Calculated properties

Cs2KMnF6 (Fm-3m) by r2SCAN0 → calculated energy gap 4.9 eV
PbCl2-type barium diiodide by BEEF-vdW, with its ensemble's spread → enthalpy of formation -1.9 eV atom⁻¹; vs measured: formation enthalpy = -602 kJ/mol (298 K)
rhombohedral vanadium trioxide by r2SCAN+U → compressional wave velocity vp 8.40 km/s, shear sound velocity 4.46 km/s, T_Debye 684 K; vs measured: longitudinal speed of sound = 7.517 km/s (α-Al2O3 type (trigonal), single crystal, 273 K, Hill average, ultrasonic pulse), transverse speed of sound = 4.058 km/s (α-Al2O3 type (trigonal), single crystal, 273 K, Hill average, ultrasonic pulse), Debye temperature = 625.2 K (α-Al2O3 type (trigonal), single crystal, 298 K, from elastic constants, from Hill average moduli, ultrasonic pulse)
antifluorite diberyllium boride (Fm-3m) by MS2 → V/N 8 Å³ per atom; vs measured: volume = 8.49 Å³/atom (diffraction)
FeSi-type OsSi (P213), on the r2SCAN structure by r2SCAN with its own U and V (remark: with U alone) → calculated energy gap 0.9 eV; vs measured: band gap = 0.34 eV (direct)
RbBiGeS4 (P21/c) by HSEsol → calculated direct band gap 2.80 eV
KAg11V4O16 (Pbca) by revPBE → a-axis lattice constant 10.502 Å, b 18.124 Å, c-axis length 10.919 Å
CaMn2O4 (Pbcm) by SCAN → spin contribution to the Mn magnetic moment 3.15 μ_B; vs measured: ordered moment = 3.6 μB (orthorhombic, for Mn, 4.2 K)
YbTe (Fm-3m) by revPBE → a-axis lattice constant 6.383 Å; vs measured: a = 6.361 Å (NaCl type, 298 K)
zinc(II) bromide (ZnBr2) (I4_1/acd) by vdW-DF3-opt2 → calculated energy gap 2.9 eV
Ba2ZrS4 (I4/mmm), on the r2SCAN+rVV10 structure by r2SCAN with its own U and V → calculated energy gap 1.6 eV
B6P (R-3m) by LAK → a-axis lattice constant 5.995 Å, c-axis length 11.891 Å; vs measured: a = 5.984, c = 11.85 Å (boron carbide type, 300 K, X-ray diffraction)
6H-Ba3ZnSb2O9 by HSE06, corrected for spin-orbit coupling → calculated energy gap 4.2 eV
chromium germanium carbide MAX phase by vdW-DF2 → bulk modulus 139 GPa; vs measured: bulk modulus = 169 GPa (anvil cell compression)
chalcopyrite copper thiogallate (I-42d), r2SCAN-optimized structure by HSE06 → calculated direct band gap 2.15 eV; vs measured: band gap = 2.38 eV (chalcopyrite, 298 K)
demicheleite-(Cl) (bismuth thiochloride) by HSEsol → calculated energy gap 2.5 eV; vs measured: band gap = 1.9 eV (powder)